Computed values

Formula & Symmetry & System & Method & Remark & Result & measured \\
\hline
LaAlO3 & Imma, orthorhombic & under uniaxial strain of +1% in the [001] direction & PBEsol & - & cell volume per atom 10.9 Å³ per atom & unstrained LaAlO3 (Pm-3m): volume 11.11 Å³/atom (diffraction) \\
PbCdTe2 & R-3m, rhombohedral & - & PET-MAD-S 1.6 (machine-learned potential) & - & cell volume per atom 31.5 Å³ per atom & - \\
CoNiGeSi & Pmmm, orthorhombic & - & MACE-MPA-0 (machine-learned potential) & - & modulus of rigidity (Hill average) 24.51 GPa; VRH-averaged elastic modulus E 70.27 GPa; ν_VRH 0.433; longitudinal sound velocity vl (polycrystalline) 5.183 km s⁻¹; shear sound speed (polycrystalline) 1.776 km s⁻¹; ΘD (elastic) 265.1 K & - \\
MoSeTe & P3m1 & P3m1 order with 7% unlike pairs & rev-vdW-DF2 & - & total-energy difference E − E(ordered P-6m2) -2.000 meV/atom & - \\
delta-NbNi3 & - & (010)-plane biaxial strain: +2.4%, cell clamped out of plane & PBEsol & - & mean density of states in a window of roughly ±0.2 eV centred on EF 0.672 states/eV per atom; strain energy per atom 20.64 meV/atom; average of the two in-plane principal stresses (tension taken as positive) 11.69 GPa & - \\
Ru2PtAg & P3m1, trigonal & at 8 GPa & LDA & - & mean density of states in a window of roughly ±0.4 eV centred on EF 0.646 states/eV per atom & - \\
InGaAlSb3 & P1, triclinic & Imm2 ordered phase & PET-OMAD-S (machine-learned potential) & - & cell volume per atom 30.7 Å³ per atom & - \\
InC & Fm-3m, cubic & - & rSCAN & - & cell volume per atom 13.6 Å³ per atom & - \\
rock salt LiCl & Fm-3m, cubic & biaxial ε∥ = +1%, (001) plane & PBEsol & - & static relative permittivity 12.5 & unstrained LiCl (NaCl type, Fm-3m): static permittivity 11.05 \\
Na2InBC2 & P-6m2, hexagonal & - & PET-MAD-S 1.6 (machine-learned potential) & without LO-TO splitting & highest phonon wavenumber at q = 0 (without LO–TO splitting) 829 cm⁻¹ & - \\
quartz (SiO2) & P3_221, trigonal & biaxial ε∥ = +3.6%, (0001) plane & r²SCAN+D4 & - & electron effective mass m* 0.51 m0 & SiO2 (amorphous): electron mass 0.5 m_e (film, tunnelling effective mass, thermally grown thin oxide, Fowler-Nordheim tunnelling) \\
Sn3MgO4 & P4mm, tetragonal & - & rVV10 & - & cell volume per atom 18.3 Å³ per atom & - \\
ordered Sn0.5Si0.5O2 & P2, monoclinic & - & LDA & doubtful: it includes the strain energy of another functional's geometry & formation energy from the elements -2.28 eV/atom & - \\
Ba2SnTiO6 & P4/mmm, tetragonal & - & PBE & - & formation energy from the elements -2.63 eV/atom & - \\
ferroelectric LiNbO3 & R3c, rhombohedral & - & PBE & - & cell volume per atom 10.9 Å³ per atom & volume 10.62 Å³/atom (293 K, diffraction) \\
MgCdCo2O4 & R3m, rhombohedral & - & PET-OMat-S (machine-learned potential) & - & minimum optical phonon frequency ω_min at the Γ point (imaginary modes negative) 52.52 cm⁻¹ & - \\
Ti5Ga4 & P63/mcm & +3% uniaxial strain along [0001] & r²SCAN & - & mean density of states in a window of roughly ±0.4 eV centred on EF 1.005 states/eV per atom; strain energy per atom 7.600 meV/atom; applied uniaxial stress (σ > 0 for tension) 5.257 GPa & - \\
TaAg & Cmmm & - & PBE & - & density 13.43 g/cm3; avg. NN distance rNN 2.760 angstrom; lattice parameter a 3.195 angstrom; b-axis length 4.501 angstrom; lattice parameter c 4.967 angstrom; mean Ta-site bond distance (CN = 14) 3.046 angstrom & - \\
ordered CoSi0.25Ge0.75 & R3, rhombohedral & - & SevenNet-l3i5 (machine-learned potential) & - & minimum optical phonon frequency ω_min at the Γ point (imaginary modes negative) 128.3 cm⁻¹ & - \\
Mo3ReS8 & Pmm2 & +3% uniaxial strain along [100], other dimensions held & PBE+D3(BJ) & - & strain energy per atom 7.740 meV/atom; applied uniaxial stress (σ > 0 for tension) 4.556 GPa & - \\
ScNbO4 & P-4m2, tetragonal & at 8 GPa & rev-vdW-DF2 & - & cell volume per atom 10.3 Å³ per atom & - \\
CdZn2O3 & P63mc & - & optB88-vdW & - & cell volume per atom 13.5 Å³ per atom & - \\
Pt2Al3 & P-3m1 & - & LDA & - & cell volume per atom 15.7 Å³ per atom & - \\
CdCuO2 & P4/mmm, tetragonal & - & rev-vdW-DF2 & - & density 7.383 g/cm3; avg. NN distance rNN 2.071 angstrom; lattice parameter a 3.864 angstrom; lattice parameter c 3.132 angstrom; mean Cu-site bond distance (CN = 4) 1.932 angstrom & - \\
ordered In0.5Ga0.5P & Cm, monoclinic & - & PBE & - & cell volume per atom 23.6 Å³ per atom & - \\
FeTaSe4 & P-6m2 & - & rev-vdW-DF2 & - & formation energy from the elements -0.52 eV/atom & - \\
AuCu3-type YSn3 & Pm-3m & on the lattice of YPb3 & LDA (VWN) & doubtful & mean density of states in a window of roughly ±0.2 eV centred on EF 0.528 states/eV per atom; average vF 6.589 10⁵ m/s & - \\
Hf4C3N & R-3m, rhombohedral & - & PBE & - & lattice parameter a 3.272 angstrom; lattice parameter c 31.98 angstrom; density 12.83 g/cm3; avg. NN distance rNN 2.286 angstrom; shortest bond length from C to its first coordination sphere 2.261 angstrom; maximum distance from C to its first-shell neighbors 2.352 angstrom & - \\
CoB & Pnma, orthorhombic & under uniaxial strain of +1% in the [100] direction & PBEsol & - & maximum distance from Co to its first-shell neighbors 2.128 angstrom; mean strain normal to the load axis -0.313 % & - \\
ordered Hf0.5Zr0.5O2 & Pc, monoclinic & biaxial ε∥ = +0.5%, (001) plane & PET-OMat-S (machine-learned potential) & - & strain energy per atom 0.786 meV/atom; average of the two in-plane principal stresses (tension taken as positive) 2.186 GPa & - \\
TiWO5 & C2 & - & r²SCAN & - & density 6.582 g/cm3; avg. NN distance rNN 1.851 angstrom; lattice parameter a 12.51 angstrom; b-axis length 4.778 angstrom; lattice parameter c 5.406 angstrom; angle between the a and c axes of the conventional cell 103.2 ° & - \\
Mn3SnC & R-3m, rhombohedral & - & MACE-MPA-0 (machine-learned potential) & doubtful & compression modulus 97 GPa & - \\